SnGeBi2Sb2S8 (space group R3m) by rVV10 => calculated density 5.205 g/cm³, mean nearest-neighbour distance 2.773 angstrom, lattice constant a 4.027 angstrom, cell parameter along the c axis 75.61 angstrom, average distance from Sn to its 6 nearest neighbors 2.898 angstrom, average distance from Ge to its 6 nearest neighbors 2.779 angstrom
ZrCuCsN2 (space group P-4m2, tetragonal) by PBE => mean atomic volume 21 Å^3/atom
(010) Sc2YN3 surface (space group C2/m, monoclinic), 9.9 Å film by PBE => mean nearest-neighbour distance 2.149 angstrom, extent of the slab's atomic coordinates along the surface normal 8.277 angstrom, shortest nearest-neighbor distance 2.079 angstrom
gamma-Ta2Ba4O9 (space group P63/m, hexagonal) by SevenNet-l3i5 (machine-learned potential) => formation enthalpy -3.0 eV per atom
(11-20) VGaC2 surface (space group P63mc, hexagonal), 8.2 Å film by PBE => electron affinity (EA) 3.9 eV
MgCdTe2 (space group P3m1), (11-20) surface, 4.6 Å film by PBEsol => electron affinity (EA) 3.2 eV
Al9Sr4Ba (space group R-3m, rhombohedral) by PET-MAD-S 1.6 (machine-learned potential) => G_VRH 33.37 GPa, Hill-averaged Young's modulus 79.74 GPa, elastic constant C11 87.40 GPa, elastic constant C12 19.87 GPa, elastic constant C13 22.86 GPa, elastic constant C33 85.76 GPa
tetragonal WO3 (space group P4/ncc, tetragonal), N atom occupying an O lattice site (next to 1 W), 8.33% N by r2SCAN (remark: doubtful) => largest atomic spin magnetic moment 0.505 μB
Ge3Si (space group P2/m), In substituting for Ge (next to 3 Ge and 1 Si), 1 in 24 by r2SCAN => substitution energy 0.8 eV
tetragonal SrTiO3 (space group I4/mcm), (100) surface, 8.2 Å film by PBEsol => electron affinity (EA) 3.8 eV [measured: SrTiO3 (Pm-3m): electron affinity = 3.9 eV]
SnGe2SiO8 (space group C2, monoclinic), Ga atom occupying a Ge lattice site, 1 in 4 by PBE (remark: doubtful: it includes the strain energy of another functional's geometry) => substitution energy 1.8 eV
Ru3FeCr4N2 (space group I4/mmm, tetragonal) by PBE (remark: doubtful: it includes the strain energy of another functional's geometry) => formation enthalpy -0.1 eV per atom
zinc-blende SnC by HSE06 => computed E_gap 1.7 eV
AgNiAl2 (space group P2/m, monoclinic) by PBE => calculated density 6.251 g/cm³, mean nearest-neighbour distance 2.653 angstrom, average distance from Ag to its 12 nearest neighbors 2.751 angstrom, average distance from Ni to its 12 nearest neighbors 2.751 angstrom
(111) Mn surface (space group Fm-3m, cubic), 14.2 Å film by revPBE (remark: doubtful) => work function 4.9 eV [measured: Mn (bcc): work function = 4.1 eV]
monoclinic ZrO2 (space group P21/c, monoclinic) by PBE => lattice constant a 5.190 angstrom, cell length b 5.242 angstrom, cell parameter along the c axis 5.378 angstrom [measured: a = 5.147, b = 5.204, c = 5.313 Å (X-ray powder diffraction, on the paper's own axes)]